[r²SCAN+D3(BJ)] CHN₅O₃ in No. 9: cell volume per atom = 10.9 Å3/atom [observed: volume 11.22 Å³/atom (173 K, diffraction)]
[PET-MAD-S 1.6 (machine-learned potential)] NbZr₄CN₄ in No. 160: cell volume per atom = 12.1 Å3/atom
[DFT (PBEsol)] ZnMg₂PbSe₄ in No. 6: cell volume per atom = 27.6 Å3/atom
[MACE-MPA-0 (machine-learned potential)] In₃Cu₄Ag in No. 156: cell volume per atom = 18.0 Å3/atom
[DFT (PBEsol)] Ni₃Pd₂PtCo₄ in No. 99, at 20 gigapascals: cell volume per atom = 11.0 Å3/atom
[PET-OMat-S (machine-learned potential)] GaMo₄Te₄Se₄ in No. 216, -1.5% equibiaxial strain in (001): cell volume per atom = 23.3 Å3/atom [observed: unstrained GaMo4Te4Se4 (F-43m): volume 23.03 Å³/atom (diffraction)]
[DFT (PBEsol)] Mo₄Hf₅ in No. 164: cell volume per atom = 18.3 Å3/atom
[DFT (PBEsol)] CoIr₄Ru₃ in No. 38: cell volume per atom = 13.3 Å3/atom
[hybrid DFT (HSE06)] Ba2Bi2O5 in Ima2, -3% biaxial strain in the (001) plane: cell volume per atom = 19.1 Å3/atom
[DFT (r2SCAN)] SnCu₂SiP₄ in No. 40: cell volume per atom = 19.3 Å3/atom
[DFT (r2SCAN)] CdSiH₆ in No. 148: cell volume per atom = 9.5 Å3/atom
[rVV10] C4H12Ag2N4O8Pt in P21/c, at 0.5 GPa: cell volume per atom = 10.1 Å3/atom [observed: C4H12Ag2N4O8Pt (P21/c) at ambient pressure: volume 10.39 Å³/atom (120 K, diffraction)]